Computed values

| compound | symmetry | case | theory | remark | result | experiment |
|---|---|---|---|---|---|---|
| PbBa2Te3 | P-3m1 | biaxial ε_∥ = +2%, (0001) plane | PET-MAD-S 1.6 (machine-learned potential) | - | atomic volume 41.3 Å³ per atom | - |
| Zn2Au4ScMg | R-3m | ordered, space group R-3m, 50% unlike pairs | DFT (r2SCAN) | - | atomic volume 17.1 Å³ per atom | - |
| SnTiO3 | Amm2 | - | MACE-MPA-0 (machine-learned potential) | without LO-TO splitting | ω_max(Γ) 616 cm⁻¹ | SnTiO3 (R-3): highest zone-centre phonon 706 cm⁻¹ (powder, 300 K, Raman) |
| PdCoFe10 | C2/m | +2% uniaxial deformation along [010] | DFT-PBEsol | - | electronic density of states near the Fermi level (within about 0.4 eV) 0.854 states/eV per atom; spin polarization near E_F -9.65 %; highest spin magnetic moment among all atomic sites 2.723 Bohr magnetons; strain energy 1.952 meV per atom; uniaxial stress σ (positive in tension) 2.634 GPa | - |